Simulation summary

* lonsdaleite Si, substitutional F, substitution level 1/36: hybrid DFT (HSE06) computed widest gap near the Fermi level 0.288 eV, computed gap between filled and empty levels 0.000 eV; vs experiment: undoped Si (4-layer polytype, P63/mmc): band gap = 1.2 eV (optical transmission)
* Ga2Al5P4As3 [R3m]: hybrid DFT (HSE06) computed widest gap near the Fermi level 1.827 eV, computed gap between filled and empty levels 1.827 eV
* M-type GdTaO4 [C2/c], Gd-site Cd, substitution level 1/4: HISS computed widest gap near the Fermi level 5.157 eV, computed gap between filled and empty levels 0.647 eV, net spin moment of the cell 20 μB, largest spin moment on one atom 6.933 μB
* cubic Ni2SiO4 [Fd-3m], Ni-site Pt, substitution level 1/8: DFT (r2SCAN) computed widest gap near the Fermi level 0.792 eV, computed gap between filled and empty levels 0.792 eV
* orthorhombic KNbO3: r²SCAN+rVV10 computed widest gap near the Fermi level 2.410 eV, computed gap between filled and empty levels 2.410 eV
* rhombohedral Sb2Se2Te [R3m], Sb-site Bi (next to 6 Se), substitution level 1/14: evGW0@r²SCAN computed widest gap near the Fermi level 0.537 eV, computed gap between filled and empty levels 0.537 eV
* monoclinic ZnN2F2 [C2/m]: vdW-DF-cx computed widest gap near the Fermi level 4.814 eV, computed gap between filled and empty levels 4.814 eV
* cubic BaZrO3: hybrid DFT (HSE06) computed widest gap near the Fermi level 4.686 eV, computed gap between filled and empty levels 4.686 eV; vs experiment: band gap = 4.97 eV (powder, 295 K, diffuse reflectance)
* Ge2Si5 [C2/m]: N12 computed widest gap near the Fermi level 0.640 eV, computed gap between filled and empty levels 0.640 eV
* Ca2MnO3 [P-3m1], In substituting for Mn, 1 in 4: DFT (r2SCAN) (remark: doubtful: the moment doesn't fit the electron count, so bands are partly filled on this k-mesh) computed widest gap near the Fermi level 1.571 eV, computed gap between filled and empty levels 0.000 eV
* monoclinic Ga3Al5As7Sb [Cm], Ga-site Sn (site 2 of 3), substitution level 1/6: DFT-PBEsol computed widest gap near the Fermi level 0.688 eV, computed gap between filled and empty levels 0.000 eV
* Pb3CdSSe3, neutral Se-on-S antisite in a sheet, 32-atom host supercell: DFT-PBEsol computed widest gap near the Fermi level 0.932 eV, computed gap between filled and empty levels 0.932 eV
* monoclinic Sb4SSe3Te2 [Cm]: DFT (LDA) computed widest gap near the Fermi level 0.346 eV, computed gap between filled and empty levels 0.346 eV
* monoclinic Na2MnSiO4 [Pc], neutral Na vacancy (site 2 of 2), 32-atom host supercell: DFT (r2SCAN) computed widest gap near the Fermi level 2.193 eV, computed gap between filled and empty levels 0.000 eV
* tetragonal Zn3Ga2Ge3N8 [P-4], N-site P (next to 1 Ga, 2 Ge and 1 Zn), substitution level 1/16: hybrid DFT (HSE06) computed widest gap near the Fermi level 2.109 eV, computed gap between filled and empty levels 2.109 eV
* ilmenite-type MgGeO3 [R-3], Mg-site W, substitution level 1/8: hybrid DFT (HSE06) (remark: doubtful: the moment doesn't fit the electron count, so bands are partly filled on this k-mesh) computed widest gap near the Fermi level 3.771 eV, computed gap between filled and empty levels 0.000 eV, net spin moment of the cell 2.25 μB, largest spin moment on one atom 2.063 μB; vs experiment: undoped MgGeO3 (Pbca): optical gap = 5.68 eV (polycrystal, 295 K, diffuse reflectance)
* tetragonal KAuC2 [P4/mmm], neutral C-on-Au antisite, 32-atom host supercell: DFT (LDA) computed widest gap near the Fermi level 0.862 eV, computed gap between filled and empty levels 0.000 eV
* monoclinic Ag2In2STe3 [C2], S-site Se, substitution level 1/4: hybrid DFT (HSE06) computed widest gap near the Fermi level 1.016 eV, computed gap between filled and empty levels 1.016 eV
* monoclinic Cd4Se3Te [Pm]: hybrid DFT (HSE06) computed widest gap near the Fermi level 1.224 eV, computed gap between filled and empty levels 1.224 eV
* fergusonite LuNbO4, Nb-site Au, substitution level 1/4: hybrid DFT (HSE06) computed widest gap near the Fermi level 3.146 eV, computed gap between filled and empty levels 3.146 eV
* orthorhombic La3AlO6 [Cmc21], O-site Se (site 3 of 4), substitution level 1/24: hybrid DFT (HSE06) computed widest gap near the Fermi level 5.034 eV, computed gap between filled and empty levels 5.034 eV
* tetragonal AlB4N5 [I-4], neutral N vacancy (3-fold site), 30-atom host supercell: hybrid DFT (HSE06) computed widest gap near the Fermi level 2.121 eV, computed gap between filled and empty levels 1.641 eV, net spin moment of the cell 1 μB, largest spin moment on one atom 0.231 μB
* rhombohedral MgCdSTe [R3m]: HISS computed widest gap near the Fermi level 1.526 eV, computed gap between filled and empty levels 1.526 eV
* FeF2 [Pa-3]: DFT (r2SCAN) computed widest gap near the Fermi level 1.878 eV, computed gap between filled and empty levels 0.000 eV